With PBEsol, we obtain for HgCdSeTe (Pmm2) a density ρ of 6.856 g/cm³, an average distance from each atom to its closest neighbor of 2.702 Å, a lattice constant a of 4.473 Å, a lattice constant b of 4.475 Å, a c-axis length of 6.287 Å and a mean distance d_avg of the 4 nearest atoms from the Cd site of 2.728 Å. Calculations on InScN2 (P3m1) with PBEsol yield a density ρ of 5.273 g/cm³, an average distance from each atom to its closest neighbor of 2.111 Å, a lattice constant a of 3.535 Å, a c-axis length of 5.463 Å and a mean distance d_avg of the 4 nearest atoms from the Sc site of 2.103 Å. With PBE, we obtain for NiBe (Pm-3m) a density ρ of 6.310 g/cm³, an average distance from each atom to its closest neighbor of 2.262 Å, a lattice constant a of 2.612 Å and a mean distance d_avg of the 8 nearest atoms from the Be site of 2.262 Å. Measurements on it find a density of 6.252 g/cm³ (X-ray density) and a = 2.616 Å (CsCl type). With PBE, we obtain for LiRuIn2 (Fm-3m) a density ρ of 8.083 g/cm³, an average distance from each atom to its closest neighbor of 2.824 Å, a lattice constant a of 6.522 Å and a mean distance d_avg of the 8 nearest atoms from the Ru site of 2.824 Å. Experimentally, it has a = 6.439 Å (diffraction). With r2SCAN, we obtain for WV3Si2Ge2 (Pm) a density ρ of 7.933 g/cm³, an average distance from each atom to its closest neighbor of 2.523 Å, a lattice constant a of 4.819 Å, a lattice constant b of 3.058 Å, a c-axis length of 7.643 Å and a β (conventional cell) of 90.20 deg. Calculations on NbWS4 (P-6m2) with PBE+D3(BJ) yield a density ρ of 6.228 g/cm³, an average distance from each atom to its closest neighbor of 2.435 Å, a lattice constant a of 3.224 Å, a c-axis length of 11.99 Å and a mean distance d_avg of the 6 nearest atoms from the Nb site of 2.449 Å. With PBEsol, we obtain for In2Ga2AlAs5 (F222) (Imm2 order with 0% unlike pairs) a density ρ of 5.146 g/cm³ and an average distance from each atom to its closest neighbor of 2.513 Å. Calculations on BAl2N2As (I-4m2) with LDA yield a density ρ of 3.974 g/cm³, an average distance from each atom to its closest neighbor of 1.891 Å, a lattice constant a of 2.763 Å, a c-axis length of 18.36 Å and a mean distance d_avg of the 4 nearest atoms from the B site of 1.621 Å. Calculations on SrIn2SbP (P63mc) with PBE yield a density ρ of 5.034 g/cm³, an average distance from each atom to its closest neighbor of 2.864 Å, a lattice constant a of 4.384 Å, a c-axis length of 18.63 Å and a mean distance d_avg of the 6 nearest atoms from the Sr site of 3.253 Å. Calculations on CoTi (Pm-3m) with PBEsol yield a density ρ of 7.001 g/cm³, an average distance from each atom to its closest neighbor of 2.543 Å, a lattice constant a of 2.937 Å and a mean distance d_avg of the 8 nearest atoms from the Ti site of 2.543 Å. In experiments on it, a = 2.994 Å (cubic). Calculations on AlGaP2 (P-4m2) with PBE yield a density ρ of 3.157 g/cm³, an average distance from each atom to its closest neighbor of 2.382 Å, a lattice constant a of 3.896 Å, a c-axis length of 5.499 Å and a mean distance d_avg of the 4 nearest atoms from the Al site of 2.380 Å. With r2SCAN, we obtain for BeLu2P2S (P-6m2) a density ρ of 5.313 g/cm³, an average distance from each atom to its closest neighbor of 2.358 Å, a lattice constant a of 4.027 Å, a c-axis length of 10.08 Å and a mean distance d_avg of the 6 nearest atoms from the Lu site of 2.795 Å. With PBEsol, we obtain for PtPdSi2 (Pmn21) a density ρ of 10.09 g/cm³, an average distance from each atom to its closest neighbor of 2.423 Å, a lattice constant a of 3.559 Å, a lattice constant b of 5.545 Å, a c-axis length of 5.967 Å and a mean distance d_avg of the 10 nearest atoms from the Pd site of 2.656 Å. Calculations on SnMoTe4 (P2/m) with r²SCAN+rVV10 yield a density ρ of 6.916 g/cm³, an average distance from each atom to its closest neighbor of 2.764 Å, a lattice constant a of 6.245 Å, a lattice constant b of 3.726 Å, a c-axis length of 7.506 Å and a β (conventional cell) of 94.69 deg. With PBEsol, we obtain for Zr4HfCN4 (R3m) a density ρ of 8.520 g/cm³, an average distance from each atom to its closest neighbor of 2.266 Å, a lattice constant a of 3.232 Å, a c-axis length of 39.51 Å and a mean distance d_avg of the 6 nearest atoms from the Zr site of 2.296 Å. With PBE, we obtain for AgSn (Pm-3m) a density ρ of 8.317 g/cm³, an average distance from each atom to its closest neighbor of 3.086 Å, a lattice constant a of 3.563 Å and a mean distance d_avg of the 8 nearest atoms from the Sn site of 3.086 Å. Calculations on SnS2 (Fd-3m) with PBE+D3(BJ) yield a density ρ of 4.377 g/cm³, an average distance from each atom to its closest neighbor of 2.581 Å, a lattice constant a of 10.35 Å and a closest interatomic contact involving tin of 2.581 Å. In the lab, SnS2 (α) shows a density of 4.5 g/cm³. Calculations on LiPdGaCl6 (P-31c) with r2SCAN yield a density ρ of 3.642 g/cm³, an average distance from each atom to its closest neighbor of 2.408 Å, a lattice constant a of 6.133 Å, a c-axis length of 11.08 Å and a mean distance d_avg of the 3 nearest atoms from the Cl site of 2.464 Å. With r2SCAN, we obtain for CaGa2H2 (P-3m1) a density ρ of 4.220 g/cm³, a lattice constant a of 4.267 Å, a c-axis length of 4.530 Å and a mean distance d_avg of the 6 nearest atoms from the Ca site of 2.497 Å. With PBE, we obtain for TiNb5 (P2/m) a density ρ of 7.894 g/cm³, an average distance from each atom to its closest neighbor of 2.819 Å, a lattice constant a of 2.844 Å, a lattice constant b of 4.626 Å, a c-axis length of 8.192 Å and a β (conventional cell) of 90.95 deg. Calculations on NiCu2Al6 (P-3m1) with PBEsol yield a density ρ of 4.143 g/cm³, an average distance from each atom to its closest neighbor of 2.440 Å, a lattice constant a of 4.026 Å, a c-axis length of 9.926 Å and a mean distance d_avg of the 8 nearest atoms from the Ni site of 2.436 Å. With r2SCAN, we obtain for Cs2AgSbI6 (P4/mmm) a density ρ of 4.735 g/cm³, an average distance from each atom to its closest neighbor of 3.199 Å, a lattice constant a of 5.979 Å, a c-axis length of 12.33 Å and a mean distance d_avg of the 6 nearest atoms from the Sb site of 2.995 Å. Calculations on Cd2Mg3S4Te (R3m) with PBE yield a density ρ of 3.526 g/cm³, an average distance from each atom to its closest neighbor of 2.530 Å, a lattice constant a of 4.193 Å, a c-axis length of 51.36 Å and a mean distance d_avg of the 4 nearest atoms from the Mg site of 2.532 Å. With PBEsol, we obtain for MgPtZn (Imma) a density ρ of 9.892 g/cm³, an average distance from each atom to its closest neighbor of 2.649 Å, a lattice constant a of 4.959 Å, a lattice constant b of 5.483 Å, a c-axis length of 7.032 Å and a mean distance d_avg of the 12 nearest atoms from the Pt site of 2.788 Å. With PBE, we obtain for HgMg7S6Se2 (Cm) a density ρ of 3.060 g/cm³, an average distance from each atom to its closest neighbor of 2.488 Å, a lattice constant a of 27.51 Å, a lattice constant b of 4.126 Å, a c-axis length of 7.139 Å and a β (conventional cell) of 105.0 deg. Calculations on HfPtSSe3 (Pm) with rev-vdW-DF2 yield a density ρ of 8.003 g/cm³, an average distance from each atom to its closest neighbor of 2.515 Å, a lattice constant a of 6.067 Å, a lattice constant b of 3.699 Å, a c-axis length of 11.90 Å and a β (conventional cell) of 93.34 deg. With r2SCAN, we obtain for IrNiSi2 (Pmn21) a density ρ of 9.602 g/cm³, an average distance from each atom to its closest neighbor of 2.351 Å, a lattice constant a of 3.449 Å, a lattice constant b of 5.230 Å, a c-axis length of 5.889 Å and a mean distance d_avg of the 10 nearest atoms from the Ir site of 2.568 Å. Calculations on Fe2PtNi (P2/m) with PBEsol yield a density ρ of 12.43 g/cm³, an average distance from each atom to its closest neighbor of 2.560 Å, a lattice constant a of 4.399 Å, a lattice constant b of 2.621 Å, a c-axis length of 4.461 Å and a β (conventional cell) of 108.4 deg. Calculations on ZrSnSe4 (P-3m1) with PBE+D3(BJ) yield a density ρ of 5.815 g/cm³, an average distance from each atom to its closest neighbor of 2.706 Å, a lattice constant a of 3.786 Å, a c-axis length of 12.09 Å and a mean distance d_avg of the 6 nearest atoms from the Zr site of 2.697 Å. Calculations on Mn2O3 (Ia-3) (+0.75% uniaxial strain along [001]) with PBEsol yield a density ρ of 5.062 g/cm³, an average distance from each atom to its closest neighbor of 1.918 Å, a shortest Mn–neighbor distance in the first coordination shell of 1.910 Å, a longest Mn bond length in the first coordination shell of 2.229 Å and an avg. transverse strain ε_T of -0.230 %. Measurements on unstrained Mn2O3 (α, Ia-3) find a density of 4.89 g/cm³ (298 K). With PBEsol, we obtain for Co2GeSi (Pmn21) a density ρ of 7.536 g/cm³, an average distance from each atom to its closest neighbor of 2.290 Å, a lattice constant a of 2.967 Å, a lattice constant b of 5.411 Å, a c-axis length of 5.999 Å and a mean distance d_avg of the 10 nearest atoms from the Co site of 2.522 Å. With PBE+D3(BJ), we obtain for Al2TeSe (R3m) a density ρ of 3.939 g/cm³, an average distance from each atom to its closest neighbor of 2.549 Å, a lattice constant a of 3.903 Å and a mean distance d_avg of the 4 nearest atoms from the Al site of 2.565 Å.